Computed values

Formula  Symmetry  System  Method  Remark  Volume [Å³/atom]  experiment
rhombohedral CoPtRu2Si8  R3m  -  MACE-MPA-0 (machine-learned potential)  doubtful: it relaxed to a cell whose proportions differ from the given one's by over 8%  14.9  -
hexagonal CuGeIn2O6  P-6m2  -  GGA-PBEsol  -  11.7  -
trigonal ordered NbS0.5Se1.5  P-3m1  -  GFN1-xTB (tight binding)  -  17.4  -
1T-VCl2  P-3m1  -  PBE+D3(BJ)  not the ground state  21.1  -
MoSSe  P-6m2  at 3 GPa  LDA  -  17.3  -
C49 Si2Zr  -  -  LDA  -  16.1  volume 16.71 Å³/atom (diffraction)
hcp Pt  -  -  GGA-PBEsol  -  15.2  Pt (Fm-3m): volume 15.09 Å³/atom (diffraction)
trigonal ordered Sn1.5Ge0.5C  P3m1  at 4 GPa  PET-OMAD-S (machine-learned potential)  -  18.6  -
NiAg  R-3m  +1.5% uniaxial strain along [0001]  GGA-PBEsol  -  13.6  -
rhombohedral C4Ti5W3  R3m  -1% biaxial strain in the (0001) plane  PET-MAD-S 1.6 (machine-learned potential)  -  12.6  -
rhombohedral Al2BiLaO6  R32  +1% biaxial strain in the (0001) plane  MACE-MPA-0 (machine-learned potential)  -  11.4  -
BAlAsSb  Pmm2  -  MACE-MPA-0 (machine-learned potential)  -  20.4  -